Simulation summary

crystal	space group	system	observed	method	result
monoclinic SnCr₂Te₅	P2₁/m	-	-	r²SCAN+rVV10	energy of formation -0.31 eV/atom
monoclinic IrIBr₂	C2/m	ISPIN = 1	-	r²SCAN+rVV10	density 6.97 g/cm³; cohesive energy 3.31 eV/atom
monoclinic Fe₂O₅Te	P2₁/c	-	-	a test of r²SCAN+U's magnetic order (no splitting calculated)	mean altermagnetic splitting in HSE06 0.000 eV
monoclinic FePTe (010) surface	P2₁/c	ISPIN = 1	-	r²SCAN	surface energy 1.13 J/m2
Li2CuFeO4	P2/c	-	-	r²SCAN+U	shear modulus 64 GPa; Young's modulus 162 GPa
cubic PdLaSb	F4̄3m	-	-	r²SCAN	relative energy of the ZrBeSi-type form -23 meV per atom
Bi2Sb2TeSe5	P21/m	scheme: MBD-FI, parts: layers	-	HSE06 without dispersion (on r²SCAN+rVV10's structures)	exfoliation energy in HSE06 without a dispersion term -1.8 meV/Å²
trigonal InRh₃Sc₂	P3̄m1	-	-	PBEsol+DMFT at 600 K with a fixed double counting	magnetic ions' share of the states at the poorer edge of the gap by DMFT, taken as 0 if there is no gap or a wide band sets it 0.00 %
triclinic K₂NiC₂₅NPF₁₀	P1	-	-	HSE06	calculated least direct gap 0.31 eV
monoclinic tellurium dioxide	P2₁/m	ISPIN = 1	TeO2 (P41212): volume 14.66 Å³/atom (diffraction)	r²SCAN+rVV10	volume 15.5 Å³/atom
Sc4Si	C2/c	-	-	r²SCAN	energy of formation -0.38 eV/atom
rhombohedral SnGe	R3̄m	-	-	r²SCAN	volume 28.8 Å³/atom
triclinic MoSrSiO₆	P1̄	-	-	r²SCAN	density 3.75 g/cm³; energy above competing phases 56 meV/atom; cohesive energy 6.04 eV/atom
Sn3Se5	P-3m1	-	-	r²SCAN+rVV10	volume 26.7 Å³/atom
cubic gadolinium zirconate	Fd3̄m	-	-	HSE06	calculated band gap 4.60 eV
tetragonal ZrCuBa₂N₃	P4mm	-	-	r²SCAN	density 5.83 g/cm³; energy above competing phases 44 meV/atom; cohesive energy 5.05 eV/atom
hexagonal Co₃H	P6₃/mmc	-	-	r²SCAN	shear modulus 116 GPa; Young's modulus 296 GPa
Al3CrO6	R3	-	-	r²SCAN+U	density 4.31 g/cm³; energy above competing phases 16 meV/atom
tetragonal Sn₂Mn₄NbTa	P4/mmm	-	-	r²SCAN	shear modulus 50 GPa; Young's modulus 131 GPa
In2RuMoSe6	P21/c	-	-	r²SCAN+rVV10	volume 23.3 Å³/atom
Gd3O4	Pnma	-	-	r²SCAN	density 9.02 g/cm³; energy above competing phases 66 meV/atom; cohesive energy 6.83 eV/atom
rhombohedral AuHgTe₂	R3̄m	-	-	r²SCAN+rVV10	density 10.59 g/cm³; energy above competing phases 75 meV/atom; cohesive energy 2.44 eV/atom; states at Fermi level 0.51 per eV per atom
monoclinic PtAg₃SbTe₄	P2₁	ISPIN = 1	-	r²SCAN+rVV10	energy of formation -0.17 eV/atom
rhombohedral InFeO₃	R3m	-	InFeO3 (P63/mmc): volume 11.67 Å³/atom (296 K, diffraction)	r²SCAN+U	volume 11.8 Å³/atom